First-principles data

BiInTe in Pnma, no. 62 was studied in Boltzmann equation in r2SCAN, where its ratio of κ_L in the most conductive direction to that in the least conductive at 300 K (Boltzmann transport, r²SCAN) equals 4.67, its minimum principal component of κ_ph(300 K) from the BTE at the r²SCAN level equals 0.94 W m-1 K-1, its mode-averaged phonon linewidth normalized by frequency at 300 K with the r2SCAN meta-GGA equals 1.0 % and its lattice thermal conductivity (κ_xx + κ_yy + κ_zz)/3 at 300 K (r2SCAN, BTE) equals 2.32 W m-1 K-1.
Within DFT (r2SCAN), Hf3Zr5N8 in R-3m, no. 166 is found to have a calculated density of 9.63 g/cm³, a decomposition energy (negative if stable) of 41 meV atom⁻¹, an E_coh of 7.29 eV atom⁻¹ and a density of states at the Fermi level of 0.30 per eV per atom.
Within r2SCAN+rVV10, Sr3B2N4 in Pm-3m, no. 221 is found to have a K_0 of 80 GPa.
ZrSnTe4 in Cmc21, no. 36 (wavelength: 620, thickness: 100, diameter: 5, bias: 1.2, gap: HSE06, bands: hse06) was studied in a photodiode's simulation (drift-diffusion, with HSE06's gap and carriers and r2SCAN+rVV10's spectrum), where its PD bandwidth equals 101.95 GHz, its quantum efficiency under 620 nm illumination equals 84 %, its bandwidth-efficiency product equals 85.2664 GHz and its photodiode saturation current density equals 97424.8 A/cm².
TmCuO2 in R-3m, no. 166 was studied in DFT (r2SCAN), where its modulus of elasticity in shear equals 40 GPa and its Young's modulus equals 111 GPa.
Measurements on BaMgF4 (Cmc21) find an optical gap of 9.5 eV (absorption onset from transmission and excitation spectra). Within HSEsol, BaMgF4 in Cmc21, no. 36 is found to have a calculated E_g of 9.3 eV.
CdIn4As4Se in R3m (temperature: 300) was studied in hybrid DFT (HSE06), where its HSE06-BTE ratio of four-phonon to total scattering for heat-conducting modes at T = 300 K equals 16.8 % and its cutoff MFP giving half of the total lattice thermal conductivity at 300 K by the BTE with the HSE06 hybrid functional equals 250.8 nm.
Mg2AsN3 in Cmc21, no. 36 was studied in DFT (r2SCAN), where its static dielectric constant κ equals 9.
InO in Pm-3m was studied in DFT (r2SCAN), where its cell volume per atom equals 14 Å3/atom.
Within DFT (r2SCAN), Sc6SiS5 in C2/m, no. 12 is found to have a London magnetic penetration depth of the defect-free crystal (r2SCAN plus any SOC correction) of 50 nm, a coherence length ξ of the defect-free superconductor from r2SCAN, with any correction for spin-orbit interaction of 1630 nm, a product λ⟨ω²⟩ of EPC constant and mean square phonon frequency in r2SCAN, with any SOC correction of 264 meV² and an ω_log of 22.9 meV.
Pd2In3 in P-3m1 was studied in DFT (r2SCAN), where its K_0 equals 106 GPa.
MgB2O4 in C2/c, no. 15 was studied in HSEsol, where its magnetic moment equals 0.0 μ_B/atom.
Within HSEsol, Ca3PbSe4 in Pmmm, no. 47 is found to have an ε_∞ of 6.85, a lowest optical phonon frequency at Γ of 55 1/cm and a max. Gamma-point phonon frequency (incl. LO/TO splitting) of 255 1/cm.
Tm2Sc3S6 in C2/m was studied in DFT (r2SCAN), where its phonon-limited resistivity along the most conductive direction at 300 K equals 23.78 μΩ-cm.
Within hybrid DFT (HSE06), CuGeAsS in Pca21, no. 29 is found to have a calculated E_g of 1.0 eV.
Within DFT (r2SCAN), Ti2Pd3 in Cmcm, no. 63 is found to have a London magnetic penetration depth of the defect-free crystal (r2SCAN plus any SOC correction) of 77 nm, a coherence length ξ of the defect-free superconductor from r2SCAN, with any correction for spin-orbit interaction of 1250 nm, a product λ⟨ω²⟩ of EPC constant and mean square phonon frequency in r2SCAN, with any SOC correction of 107 meV² and an α²F-weighted log-average phonon energy from r2SCAN, including any correction for SOC of 11.7 meV.
Within DFT (r2SCAN), the (201) surface of Cd4OF6 in P42/nmc is found to have a VBM depth below vacuum of 6.5 eV.
Within Boltzmann equation in r2SCAN, Cu2InAlS4 in I-4, no. 82 is found to have a fractional contribution of intermode tunnelling to κ_ph at T = 300 K from the phonon Boltzmann equation in r2SCAN of 2.05 %, a ratio of κ_L in the most conductive direction to that in the least conductive at 300 K (Boltzmann transport, r²SCAN) of 1.09, a minimum principal component of κ_ph(300 K) from the BTE at the r²SCAN level of 5.92 W m-1 K-1, a mode-averaged phonon linewidth normalized by frequency at 300 K with the r2SCAN meta-GGA of 3.6 % and a κ_l,avg at T = 300 K (r²SCAN) of 6.29 W m-1 K-1.
In experiments on KAgSe (P4/nmm), the density is 4.84 g/cm³ (PbFCl type, X-ray density, X-ray diffraction). Within DFT (r2SCAN), KAgSe in P4/nmm, no. 129 is found to have a calculated density of 4.80 g/cm³, a decomposition energy (negative if stable) of 19 meV atom⁻¹ and an E_coh of 2.89 eV atom⁻¹.
Ga4GeSb2Se in I-42m, no. 121 was studied in r2SCAN+rVV10, where its phonon thermal conductivity κ_ph in the direction where it is highest, from the Boltzmann equation with r2SCAN at 300 K equals 10.20 W m-1 K-1 and its increase in lattice thermal conductivity on isotopic purification at 300 K (dispersion-corrected r2SCAN) equals 1.78 %.
Within HSE06 with independent particles, MnCr2O4 in Fd-3m is found to have a HSE06 Abbe number of 30.3, an electronic dielectric constant ε_∞ (HSE06, IPA) of 4.15 and an optical absorption coefficient at 193 nm (HSE06 bands) of 45.19 per μm.
Within r2SCAN+rVV10, the (20-1) surface of Cs5ReO6 in C2/m (remark: may be polar) is found to have a surface formation energy of 0.5 J m-2.
LaZnPO in P4/nmm was studied in r2SCAN+rVV10, where its formation energy equals -2.1 eV atom⁻¹.
Within r2SCAN+rVV10, Ca3AlSb3 in Pnma is found to have an energy separation to the next conduction band at the CBM of 0.23 eV, a smallest energy separation to the next band among states near the valence band maximum of 0.00 eV, a hole effective mass in the lightest direction of 0.34 m₀, a largest principal effective mass of holes of 0.65 m₀, an energy separation between the VBM and the opposite-spin valence band edge of 0.00 eV and a vertical energy spacing from the valence band edge to the next band below of 0.01 eV.